First-principles data

compound, symmetry, system, measured, theory, remark, calculated E_gap [eV]
In1 Ru1 Sc1 Ti1, "P4mm, #99", -, -, PBEsol, -, 0.00
Au2 Ca1 Ge2 Sc1, "P-3m1, #164", -, -, r²SCAN, -, 0.00
Ni1 Zn3, "I4/mmm, #139", on the lattice of NiAu3, -, revTPSS, -, 0.00
Ge2 Ru1 Tl3 Y3, "P-62m, #189", -, -, r2SCAN+SOC, -, 0.00
Li1 O6 Pb2 Ru1, "R3, #146", -, -, PBEsol, -, 0.00
Pb2 S1 Sn2 Te3, "P4mm, #99", -, -, LDA, doubtful: the gap is so narrow that the bands may be crossed or inverted, 0.11
MnAlGe, Pmmn, spins parallel, "MnAlGe (P4/nmm): band gap = 0 eV (metallic, no gap)", HISS, -, 0.00
Ba4 Cu1 Mg3, "P4/mmm, #123", -, -, rMS-RPBEl, -, 0.00
Hg4 S1 Se2 Te1, "P-4m2, #115", -, -, HSE06, "doubtful: the k-mesh, or the interpolation on it, may be too coarse", 0.16
As1 In1 Se1 Zn1, "R3m, #160", +3% biaxial strain in the (0001) plane, -, r²SCAN, -, 0.58
CdAs2, I4122, -1% biaxial strain in the (110) plane, "unstrained CdAs2 (I4122): band gap = 1.0 eV (approximate value, crystalline)", HSE06, -, 1.02
Sr4 Te3, "R-3m, #166", -2.4% uniaxial strain along [1-100], -, HSE12, -, 0.00
Cd2 Mg1 S1 Se2, "P-3m1, #164", -, -, WC, -, 0.30
Al2 As5 Ga3, "Imm2, #44", -, "Al0.40Ga0.60As (alloy, F-43m): band gap = 1.92 eV (film, 296 K, band-edge photoluminescence peak energy, composition by AES)", evGW0@r2SCAN, "doubtful: differences from other cells or methods may come from unequal k-meshes, smearings or other settings", 1.71
Au2Ag2Sn, C2/c, -, -, HSE06, -, 0.00
Pd5Ni4, Immm, -1% uniaxial strain along [100], -, PBEsol, -, 0.00